Simulation summary

| Formula | Symmetry | Case | Functional | Remark | E$_{form}$ [eV per atom] | observed |
|---|---|---|---|---|---|---|
| ScGaAl$_2$N$_4$ | #6 | - | DFT-r2SCAN | - | -1.4 | - |
| In$_2$GaAlSe$_6$ | #146 | - | DFT-PBE | doubtful: it includes the strain energy of another functional's geometry | -0.5 | - |
| Sn$_2$S$_3$Se | #8 | atomically thin sheet, thickness 1 layer | PBEsol+D3(BJ) | doubtful: it includes the strain energy of another functional's geometry | -0.4 | - |
| Ti$_2$NbN$_3$ | #139 | - | DFT-PBEsol | - | -1.7 | - |
| PtF$_4$ | #43 | - | SevenNet-l3i5+D3(BJ) (machine-learned potential) | - | -1.2 | formation enthalpy = -681.2 kJ/mol, or -1.412 eV per atom (at 298 K, by solution calorimetry) |
| WMoS$_2$Se$_2$ | #6 | atomically thin sheet, thickness 1 layer | PBE+D3(BJ) | - | -0.7 | - |
| GeBi$_2$Te$_4$ | #160 | - | RPBE | doubtful: it includes the strain energy of another functional's geometry | -0.2 | GeBi2Te4 (R-3m): formation enthalpy = -114 kJ/mol |
| AlSiGeTaO8 | I-4m2 | - | SevenNet-0 (machine-learned potential) | - | -2.4 | - |
| Si$_4$GeC$_3$ | #215 | - | DFT (LDA) | - | 0.2 | - |
| CuSnO$_2$ | #99 | - | PBE+D3(BJ) | - | -0.8 | - |
| HfNi$_2$Si$_2$ | #139 | - | DFT-PBEsol | - | -0.8 | - |
| MoSeTe | #160 | - | DFT (LDA) | doubtful: it includes the strain energy of another functional's geometry | -0.4 | - |
| TiMoSi$_2$ | #31 | - | PET-MAD-S 1.6 (machine-learned potential) | doubtful: it relaxed to a cell whose proportions differ from the given one's by over 8% | -0.5 | - |
| Ir$_4$NiPd$_3$Ge$_3$Si$_5$ | #6 | - | DFT-r2SCAN | - | -0.5 | - |
| Ge$_2$SeTe | #11 | atomically thin sheet, thickness 1 layer | PET-OMAD-S (machine-learned potential) | doubtful: it includes the strain energy of another functional's geometry | -0.1 | - |
| Zn$_4$Hg$_4$S$_4$Te$_3$Se | #156 | - | MACE-MPA-0 (machine-learned potential) | - | -0.4 | - |
| Ti$_2$TaAlC$_2$ | #186 | - | DFT-PBE | doubtful: it includes the strain energy of another functional's geometry | -0.8 | - |
| Al2AsPO8 | I-4 | - | revTPSS | doubtful: it includes the strain energy of another functional's geometry | -2.3 | - |
| Hf3Ni2Si3 | Cmcm | - | r2SCAN+rVV10 | - | -0.9 | - |
| SnSiO4 | C2 | - | DFT (LDA) | - | -2.2 | - |
| Nb4AsP3 | Cm | - | LAK | doubtful: it includes the strain energy of another functional's geometry | -1.0 | - |
| W3Se4S2 | - | sheet | optB88-vdW | - | -0.6 | - |
| CaPbHfTiO$_6$ | #6 | - | SevenNet-0+D3(BJ) (machine-learned potential) | - | -2.9 | - |
| Li$_3$YBi$_2$ | #164 | - | DFT-PBEsol | doubtful: it includes the strain energy of another functional's geometry | -0.7 | - |